Compound; Space group; Case; Method; Remark; Highest optical phonon frequency at Γ [1/cm]; measured
NiAg; R-3m; +1.5% uniaxial strain along [0001]; EAM (force field); without LO-TO splitting; 214; -
Zr4Ta3N7; C2/m; -; PET-MAD-S 1.6 (machine-learned potential); without LO-TO splitting; 537; -
hexagonal MoP; -; ε_biax = -3% in the (10-10) plane; vdW-DF-cx; without LO-TO splitting; 436; unstrained MoP (P-6m2): highest zone-centre phonon 409 cm⁻¹ (single crystal, Raman at room temperature)
cubic Rb2PdF6; Fm-3m; -; DFT (PBEsol); without LO-TO splitting; 590; -